Calculated properties

PBE gives ordered Sc<sub>0.5</sub>Ga<sub>0.5</sub>N (space group R-3m) ((10-10) plane strained biaxially by +1%, remaining dimensions unchanged) a lowest optical phonon frequency at Γ (imaginary shown as negative) of 109.8 cm-1, an average electronic part of the relative permittivity of 9.215 and a directionally averaged long-wavelength refractive index of 3.036.

MACE-MPA-0 (machine-learned potential) gives cubic antiperovskite Ca<sub>3</sub>GeO (space group Pm-3m) a formation energy per atom of -1.63 eV atom⁻¹.

PET-OMat-S (machine-learned potential) predicts that SnPb<sub>4</sub>S<sub>5</sub> (space group R-3m) has a V/N of 26.6 A^3/atom.

SevenNet-0 (machine-learned potential) gives NbTaK<sub>2</sub>O<sub>6</sub> (space group Fm-3m) an energy relative to the Amm2 phase of 3.11 meV per atom.

PBE predicts that ordered CoGe<sub>0.25</sub>Si<sub>0.75</sub> (space group R3) has a volumetric mass density of 7.196 g/cm^3, a mean nearest-neighbour (NN) spacing of 2.339 angstrom, a lattice constant a of 6.336 angstrom, a unit-cell parameter c of 7.819 angstrom and a Co-site bond length averaged over the 13 nearest neighbours of 2.570 angstrom.

PBE gives NbW2CN2 (space group P-6m2) (-2.4% biaxial strain in the (0001) plane) a density of states within about 0.2 eV of the Fermi energy of 0.281 states/eV per atom.

PBE gives SnSi7 (space group P-43m) (-1% biaxial strain in the (001) plane) a volumetric mass density of 2.993 g/cm^3, a mean nearest-neighbour (NN) spacing of 2.405 angstrom, a shortest center-to-vertex distance in the Sn coordination polyhedron of 2.537 angstrom, a longest Sn bond length in the first coordination shell of 2.537 angstrom and a relative change in the (001) interplanar spacing of 0.767 %.

PBE gives In<sub>3</sub>AsSb<sub>2</sub> (space group Imm2) (+0.75% strain applied along the [100] axis) a V/N of 34.2 A^3/atom.

PET-OMat-S (machine-learned potential) gives Ga<sub>2</sub>ScPO<sub>7</sub> (space group Cm) (+0.75% strain applied along the [010] axis) an elastic strain energy of 0.232 meV per atom and a σ<sub>uniaxial</sub> (tensile > 0) of 0.816 GPa.

WC gives MoTiTe4 (space group P4/mmm) (+1.5% biaxial strain in the (001) plane, other dimensions held) a density of states within about 0.2 eV of the Fermi energy of 1.075 states/eV per atom, a spin polarization around the Fermi energy of 11.61 % and a maximum local spin moment of 1.417 Bohr magnetons.

MS2 gives CsLuC2O6 (space group C2/c) (at 20 GPa) (remark: doubtful) a hole effective mass m<sub>h</sub>* harmonically averaged over directions of 3.698 m₀.

PBEsol predicts that PdPt<sub>5</sub>Ge<sub>2</sub>Si (space group Amm2) has a longest Pd bond length in the first coordination shell of 2.900 angstrom.

PBE predicts that Ba2OSe (space group P3m1) has a volumetric mass density of 4.144 g/cm^3, a mean nearest-neighbour (NN) spacing of 2.741 angstrom, a lattice constant a of 4.655 angstrom, a unit-cell parameter c of 7.894 angstrom and a Se-site bond length averaged over the 4 nearest neighbours of 3.076 angstrom.

r²SCAN gives K2Te (space group Fm-3m) a V/N of 45.7 A^3/atom. When it is measured, the volume is 46.50 Å³/atom (diffraction).

PBE predicts that HfZrGe2O8 (space group Cm) has a volumetric mass density of 5.947 g/cm^3, a mean nearest-neighbour (NN) spacing of 1.938 angstrom, a lattice constant a of 10.90 angstrom, a b-axis length of 3.867 angstrom, a unit-cell parameter c of 7.694 angstrom and a ∠(a, c) of the conventional cell of 110.8 °.

PW91 predicts that SnTiPb<sub>2</sub>O<sub>6</sub> (space group Pmm2) has a computed VBM–CBM gap of 2.01 eV.

PBE predicts that In (space group C2/m) has a minimum distance from In to any other atom of 3.208 angstrom.

HSE06 gives HfSnWSe<sub>6</sub> (space group P3m1) a computed VBM–CBM gap of 0.00 eV.

PBE gives Cs3KAg2Sb2 (space group Pm) (remark: doubtful) an average electronic part of the relative permittivity of 6.925 and a directionally averaged long-wavelength refractive index of 2.631.

MACE-MPA-0 (machine-learned potential) gives Pd<sub>2</sub>LuSi<sub>2</sub> (space group I4/mmm) a formation energy per atom of -0.91 eV atom⁻¹.

MACE-MPA-0 (machine-learned potential) gives cubic diamond (C) (-3% [001] uniaxial strain, lateral dimensions fixed) a lowest optical phonon frequency at Γ (imaginary shown as negative) of 1193 cm-1.

LDA gives ordered CdS<sub>0.5</sub>Se<sub>0.5</sub> (space group P4/mmm) a lattice constant a of 3.863 angstrom, a unit-cell parameter c of 5.473 angstrom, a volumetric mass density of 6.828 g/cm^3, a mean nearest-neighbour (NN) spacing of 2.732 angstrom, a shortest center-to-vertex distance in the Cd coordination polyhedron of 2.732 angstrom and a longest Cd bond length in the first coordination shell of 2.737 angstrom.

PW91 gives BiSbSe<sub>3</sub> (space group P2<sub>1</sub>/m) (remark: doubtful: it includes the strain energy of another functional's geometry) a total energy with respect to the R3m configuration with 33% unlike-atom pairs of -4.852 meV per atom.

Tersoff (force field) gives ordered Ge<sub>0.25</sub>Si<sub>0.75</sub> (space group P3m1) (-1.2% equibiaxial strain in (0001)) a lowest optical phonon frequency at Γ (imaginary shown as negative) of 147.1 cm-1.

LDA predicts that CuHFCl (space group R3m) (+1% equibiaxial strain in (0001)) (remark: doubtful) has a hole effective mass m<sub>h</sub>* harmonically averaged over directions of 0.801 m₀.

PBEsol predicts that CeOTe (space group F-43m) (remark: doubtful) has a m<sub>e</sub>* of 5.01 m₀.

HSE06@PBE predicts that ordered In<sub>0.75</sub>Ga<sub>0.25</sub>Se (space group P3m1) (+1% strain applied along the [11-20] axis) has a computed minimum direct band gap of 0.875 eV.

PET-OMAD-S (machine-learned potential) predicts that delta-MoN (space group P6<sub>3</sub>mc) (-0.75% equibiaxial strain in (0001)) has an elastic strain energy of 1.813 meV per atom and a mean biaxial stress (tension positive) of -4.056 GPa.

MACE-MPA-0 (machine-learned potential) gives In4B2As3Sb3 (space group C2) a lowest optical phonon frequency at Γ (imaginary shown as negative) of 42.34 cm-1.

PBEsol gives RuNiAl4 (space group R-3m) (+2% biaxial strain in the (10-10) plane) a V/N of 16.0 A^3/atom.

LDA predicts that AlS (space group I4/mcm) (under 2 GPa) has a computed VBM–CBM gap of 0.00 eV.

PBE predicts that PtVSi (space group F-43m) has a formation energy per atom of -0.43 eV atom⁻¹.